Simulation summary

crystal & symmetry & functional & remark & result & measured \\
\hline
ordered inverse spinel zinc orthotitanate & - & HSE06 hybrid DFT & - & high-frequency relative permittivity 4.36; refractive index n 2.09; Δn 0.007; optical reflectivity at photon energies below E$_g$ 0.124; α$_{el}$ 9.51 Å³ per formula unit & Zn2TiO4 (Fd-3m): refractive index 2.17 (at 589 nm) \\
B$_6$Ba$_7$O$_{18}$Ti & R-3, no. 148 & HSE06 hybrid DFT & - & high-frequency relative permittivity 3.13; refractive index n 1.77; Δn 0.017; optical reflectivity at photon energies below E$_g$ 0.077; α$_{el}$ 46.8 Å³ per formula unit & - \\
mullite-type LaMn$_2$O$_5$ & - & r²SCAN+U and HSE06 & - & high-frequency relative permittivity 5.24; ε$_{ion}$ 9.44; refractive index n 2.29; Δn 0.299; optical reflectivity at photon energies below E$_g$ 0.154; α$_{el}$ 13.5 Å³ per formula unit & - \\
Ge$_3$O$_4$ & P4$_2$/mbc, no. 135 & r2SCAN meta-GGA & - & high-frequency relative permittivity 4.81; ε$_{ion}$ 9.69; refractive index n 2.19; Δn 0.045; optical reflectivity at photon energies below E$_g$ 0.140; α$_{el}$ 12.2 Å³ per formula unit & - \\
SrLa3NiCoO8 & Pm & r²SCAN+U and HSE06 & has imaginary modes & high-frequency relative permittivity 5.10; refractive index n 2.26; Δn 0.143; optical reflectivity at photon energies below E$_g$ 0.149; α$_{el}$ 25.7 Å³ per formula unit; maximum polar-mode LO frequency ω$_{LO}$ 732 cm⁻¹ & - \\
AgLaO$_2$ & R-3m, no. 166 & HSE06 hybrid DFT & - & high-frequency relative permittivity 4.06; refractive index n 2.02; Δn 0.051; optical reflectivity at photon energies below E$_g$ 0.113; α$_{el}$ 9.37 Å³ per formula unit & - \\
BaBi$_4$Mg$_5$ & P-3m1, no. 164 & r²SCAN and r²SCAN+rVV10 & - & high-frequency relative permittivity 12.5; ε$_{ion}$ 11.0; refractive index n 3.54; Δn 0.131; optical reflectivity at photon energies below E$_g$ 0.313; α$_{el}$ 58.1 Å³ per formula unit & - \\
magnesium nitrate (Mg(NO$_3$)$_2$) & Pa-3, no. 205 & HSE06 hybrid DFT & - & high-frequency relative permittivity 2.32; refractive index n 1.52; Δn 0.000; optical reflectivity at photon energies below E$_g$ 0.043; α$_{el}$ 7.86 Å³ per formula unit & - \\
KNO3 & R3m & r2SCAN meta-GGA & - & high-frequency relative permittivity 2.17; ε$_{ion}$ 2.19; refractive index n 1.47; Δn 0.200; optical reflectivity at photon energies below E$_g$ 0.037; α$_{el}$ 5.06 Å³ per formula unit & KNO3 (Pnma): refractive index 1.335 (at 589 nm, lower of two listed indices); KNO3 (niter, Pnma): size of the birefringence 0.172 (single crystal, at 589 nm) \\
CrMnO$_6$Y$_2$ & P2$_1$/c, no. 14 & r²SCAN+U and HSE06 & - & high-frequency relative permittivity 4.82; ε$_{ion}$ 11.6; refractive index n 2.20; Δn 0.088; optical reflectivity at photon energies below E$_g$ 0.140; α$_{el}$ 14.9 Å³ per formula unit & - \\
O$_3$RhY & Pnma, no. 62 & HSE06 hybrid DFT & - & high-frequency relative permittivity 6.15; refractive index n 2.48; Δn 0.101; optical reflectivity at photon energies below E$_g$ 0.181; α$_{el}$ 8.60 Å³ per formula unit & - \\
C$_2$Cs$_2$Pd & P-3m1, no. 164 & HSE06 hybrid DFT & - & high-frequency relative permittivity 4.27; refractive index n 2.07; Δn 0.496; optical reflectivity at photon energies below E$_g$ 0.121; α$_{el}$ 18.4 Å³ per formula unit & - \\
PbGe(PO4)2 & C2/c & r2SCAN meta-GGA & - & high-frequency relative permittivity 3.22; ε$_{ion}$ 16.0; refractive index n 1.79; Δn 0.039; optical reflectivity at photon energies below E$_g$ 0.081; α$_{el}$ 15.3 Å³ per formula unit & - \\
Al$_2$CNOSc & R-3m, no. 166 & HSE06 hybrid DFT & - & high-frequency relative permittivity 6.10; refractive index n 2.47; Δn 0.190; optical reflectivity at photon energies below E$_g$ 0.179; α$_{el}$ 10.0 Å³ per formula unit & - \\
elpasolite CrF$_6$NaRb$_2$ & - & HSE06 hybrid DFT & - & high-frequency relative permittivity 2.14; refractive index n 1.46; Δn 0.000; optical reflectivity at photon energies below E$_g$ 0.035; α$_{el}$ 9.74 Å³ per formula unit & - \\
BiCrO$_6$Ti & P4$_2$nm, no. 102 & HSE06 hybrid DFT & - & high-frequency relative permittivity 5.86; refractive index n 2.42; Δn 0.237; optical reflectivity at photon energies below E$_g$ 0.172; α$_{el}$ 15.1 Å³ per formula unit & - \\
K2NdP5O15 & Cc & HSE06 hybrid DFT & - & high-frequency relative permittivity 2.43; refractive index n 1.56; Δn 0.019; optical reflectivity at photon energies below E$_g$ 0.048; α$_{el}$ 25.0 Å³ per formula unit & - \\
GaPSZn & R3m, no. 160 & r2SCAN meta-GGA & - & high-frequency relative permittivity 7.25; ε$_{ion}$ 2.81; refractive index n 2.69; Δn 0.061; optical reflectivity at photon energies below E$_g$ 0.210; α$_{el}$ 12.9 Å³ per formula unit & - \\
BNiSe$_3$ & C2/m, no. 12 & HSE06 hybrid DFT & - & high-frequency relative permittivity 15.8; refractive index n 3.97; Δn 1.580; optical reflectivity at photon energies below E$_g$ 0.357; α$_{el}$ 17.9 Å³ per formula unit & - \\
O$_6$Te$_2$Ti & P2$_1$/c, no. 14 & HSE06 hybrid DFT & - & high-frequency relative permittivity 4.21; refractive index n 2.05; Δn 0.145; optical reflectivity at photon energies below E$_g$ 0.119; α$_{el}$ 17.0 Å³ per formula unit & - \\
BaCu$_2$O$_4$Sr & Amm2, no. 38 & r²SCAN and HSE06 & - & high-frequency relative permittivity 4.27; ε$_{ion}$ 8.99; refractive index n 2.07; Δn 0.469; optical reflectivity at photon energies below E$_g$ 0.121; α$_{el}$ 15.4 Å³ per formula unit & - \\
AuLaSSe$_2$Sr & Cmcm, no. 63 & HSE06 hybrid DFT & - & high-frequency relative permittivity 6.83; refractive index n 2.61; Δn 0.113; optical reflectivity at photon energies below E$_g$ 0.199; α$_{el}$ 24.3 Å³ per formula unit & - \\
BaF$_5$Ti & C2/c, no. 15 & HSE06 hybrid DFT & - & high-frequency relative permittivity 2.07; refractive index n 1.44; Δn 0.016; optical reflectivity at photon energies below E$_g$ 0.032; α$_{el}$ 8.16 Å³ per formula unit & - \\
Cr$_2$F$_{12}$Zn & P-1, no. 2 & HSE06 hybrid DFT & - & high-frequency relative permittivity 2.77; refractive index n 1.66; Δn 0.031; optical reflectivity at photon energies below E$_g$ 0.062; α$_{el}$ 15.6 Å³ per formula unit & - \\
BiNbO4 & P-1 & r2SCAN meta-GGA & - & high-frequency relative permittivity 5.74; ε$_{ion}$ 39.9; refractive index n 2.40; Δn 0.120; optical reflectivity at photon energies below E$_g$ 0.169; α$_{el}$ 12.1 Å³ per formula unit & - \\
Ge$_3$La$_4$S$_{12}$ & R3c, no. 161 & HSE06 hybrid DFT & - & high-frequency relative permittivity 6.05; refractive index n 2.46; Δn 0.006; optical reflectivity at photon energies below E$_g$ 0.178; α$_{el}$ 67.6 Å³ per formula unit & - \\
α-Ba$_2$F$_8$Zr & - & HSE06 hybrid DFT & - & high-frequency relative permittivity 2.43; refractive index n 1.56; Δn 0.026; optical reflectivity at photon energies below E$_g$ 0.048; α$_{el}$ 12.5 Å³ per formula unit & - \\
wurtzite cadmium telluride & P6$_3$mc, no. 186 & HSE06 hybrid DFT & - & high-frequency relative permittivity 6.88; refractive index n 2.62; Δn 0.021; optical reflectivity at photon energies below E$_g$ 0.201; α$_{el}$ 11.0 Å³ per formula unit & CdTe (F-43m): electronic permittivity 7.13, refractive index 2.84 (at 1000 nm, 295 K) \\
As2O3 & P21 & r²SCAN and r²SCAN+rVV10 & - & high-frequency relative permittivity 3.71; ε$_{ion}$ 3.41; refractive index n 1.93; Δn 0.187; optical reflectivity at photon energies below E$_g$ 0.100; α$_{el}$ 9.03 Å³ per formula unit & As2O3 (claudetite): refractive index 1.92 (at 589 nm, anisotropic crystal); As2O3 (claudetite, P21/c): size of the birefringence 0.14 (greatest minus least index) \\
spinel magnesium manganite & I4$_1$/amd, no. 141 & HSE06 hybrid DFT & - & high-frequency relative permittivity 4.08; refractive index n 2.02; Δn 0.242; optical reflectivity at photon energies below E$_g$ 0.114; α$_{el}$ 9.26 Å³ per formula unit & - \\
magnesium tetraboride (MgB$_4$) & Pnma, no. 62 & r2SCAN meta-GGA & - & high-frequency relative permittivity 10.5; ε$_{ion}$ 11.5; refractive index n 3.25; Δn 0.568; optical reflectivity at photon energies below E$_g$ 0.280; α$_{el}$ 8.07 Å³ per formula unit & - \\
O$_{12}$Te$_3$W & P2, no. 3 & r2SCAN meta-GGA & - & high-frequency relative permittivity 4.06; ε$_{ion}$ 6.35; refractive index n 2.01; Δn 0.198; optical reflectivity at photon energies below E$_g$ 0.113; α$_{el}$ 25.6 Å³ per formula unit & - \\